We ran r²SCAN+U on NiY3O6 in #36 and found that its site magnetic moment (max.) is 1.88 μB, its magnetisation μ0M is 0.26 T and its min(E_non-FM) − EFM is 3 meV per magnetic atom.
We ran a learned potential, on a structure that the potential relaxed and DFT didn't on scandium sesquiselenide in #71 and found that its MLIP-relaxed volume (no DFT relaxation) is 23.80 Å3/atom, its MLIP formation energy (MLIP-relaxed structure, no DFT relaxation) is -1.919 eV per atom and its ML-potential decomposition energy (negative if stable, structure relaxed by the potential and not by DFT) is 33 meV/atom.
When Te2S3 in #1 is calculated with r²SCAN+rVV10, the E_f is 0.03 eV per atom.
When Ta3TiN6 in #22 is calculated with r2SCAN, the magnetization M is 0.00 μ_B/atom.
We ran r2SCAN on Au5Pd3Mn in #44 (remark: the magnetic order is undecided) and found that its magnetization M is 0.52 μ_B/atom.
We ran r²SCAN+D4 on 3R-moly disulfide in #160 and found that its E_f is -1.00 eV per atom. In the lab, MoS2 (P63/mmc) shows a formation enthalpy of -276 kJ/mol, or -0.952 eV per atom.
We ran r²SCAN+U on Mn(NO3)2 in Pa-3 and found that its shear elastic modulus is 10 GPa and its Young's modulus is 28 GPa.
We ran r²SCAN+rVV10 on a (011)-oriented surface of LiGeTe2 in #2 and found that its specific surface energy is 0.26 J m⁻².
When U3N5 in Fdd2 is calculated with r2SCAN, the V/N is 14.2 Å3/atom.
When SnS3 in #11 is calculated with r²SCAN+rVV10, the E_f is -0.36 eV per atom.
We ran HSEsol on CdCu2SiTe2Se2 in #42 and found that its theoretical minimum direct band gap is 1.18 eV, its D_calc is 5.76 g/cm3 and its ΔE vs. competing phases is 21 meV/atom.
When Al8MnSc in #38 is calculated with r2SCAN, the B0 is 89 GPa.
We ran r2SCAN on Al2ScYO6 in #26 and found that its ε∞ (r2SCAN) is 3.99.
We ran r2SCAN on a (10-17)-oriented surface of VCr2MnTe6 in #148 and found that its specific surface energy is 0.52 J m⁻².
We ran r2SCAN on a (100)-oriented surface of Al2InBeSiN5 in #1 (remark: may be polar) and found that its specific surface energy is 1.91 J m⁻².
When CoGaSe3 in P-3m1 is calculated with r²SCAN+rVV10, the V/N is 20.4 Å3/atom.
We ran r²SCAN+rVV10 on Ba3Mn4Zn4As4Te5 in P-4m2 and found that its D_calc is 5.76 g/cm3, its ΔE vs. competing phases is 29 meV/atom and its atomisation energy per atom is 3.50 eV per atom.
We ran OFR2 on Fe3MnC in #221 and found that its site magnetic moment (max.) is 3.61 μB, its magnetisation μ0M is 0.72 T, its unsigned degree of spin polarisation at EF is 29 % and its min(E_non-FM) − EFM is 114 meV per magnetic atom.
When Fe3GaO6 in Ima2 is calculated with r²SCAN+U, the site magnetic moment (max.) is 3.96 μB, the magnetisation μ0M is 1.07 T and the min(E_non-FM) − EFM is -113 meV per magnetic atom.
When InScTe2 in #166 is calculated with r²SCAN+rVV10, the B0 is 37 GPa.
We ran r2SCAN on Sc3O4 in #147 (remark: the magnetic order is undecided) and found that its site magnetic moment (max.) is 0.63 μB, its magnetisation μ0M is 0.04 T and its unsigned degree of spin polarisation at EF is 16 %.
We ran r2SCAN on Ga2Cu2Mn4N in #139 and found that its site magnetic moment (max.) is 3.29 μB, its magnetisation μ0M is 0.04 T, its unsigned degree of spin polarisation at EF is 9 % and its min(E_non-FM) − EFM is -71 meV per magnetic atom.
We ran r²SCAN+U+rVV10 on SnCrF7 in #74 and found that its theoretical minimum direct band gap is 3.87 eV.
We ran r2SCAN on BiCa2SrN3 in #12 and found that its site magnetic moment (max.) is 0.24 μB, its magnetisation μ0M is 0.00 T, its unsigned degree of spin polarisation at EF is 0.00 % and its min(E_non-FM) − EFM is -46 meV per magnetic atom.